Calculated properties

| Crystal | Symmetry | System | Theory | Result | experiment |
|---|---|---|---|---|---|
| orthorhombic LuNiP | Pnma, No. 62 | - | DFT (PBE) | D_calc 9.58 g/cm³; E_hull (compound itself excluded from the hull) 60 meV per atom; cohesive energy per atom 5.27 eV per atom; N(E_F) 0.10 per eV per atom | - |
| orthorhombic GeIrMn | Pnma, No. 62 | - | DFT (r2SCAN) | max. atomic moment 3.96 μ_B; saturation magnetisation μ_0M_s 1.02 T; absolute DOS spin polarization at E_F 37 %; energy of the lowest non-ferromagnetic order relative to the ferromagnetic state 56 meV per magnetic atom | - |
| tetragonal F8InPa | P-4, No. 81 | ion: F, by: vacancy | the learned potential PET-MAD (on structures that it relaxed and DFT didn't) | fluorine vacancy migration energy E_m (machine-learning interatomic potential) 0.20 eV; E_m(V_F) for 3D percolation (MLIP) 0.32 eV | - |
| orthorhombic RbAlO2 (rubidium aluminate) | Cmce, No. 64 | - | DFT (PBE) | volume 17.4 A^3/atom | RbAlO2 (Fd-3m): volume 15.47 Å³/atom (diffraction) |
| rhombohedral BiGaO3 | R3c, No. 161 | - | r2SCANh | net magnetic moment μ 0.00 μ_B/atom | - |
| triclinic Ba2H5O9P3 | P1, No. 1 | without spin polarization | DFT (r2SCAN) | volume 13.8 A^3/atom | - |
| orthorhombic LuOF (lutetium oxide fluoride) | Pca21, No. 29 | - | hybrid DFT (HSE06) | net magnetic moment μ 0.00 μ_B/atom | - |
| RbBaAuC4 | R3m | - | DD-r2SCANH with spin-orbit coupling | difference between the lowest direct and fundamental band gaps (E_dir − E_g) in DD-r2SCANH 0.04 eV | - |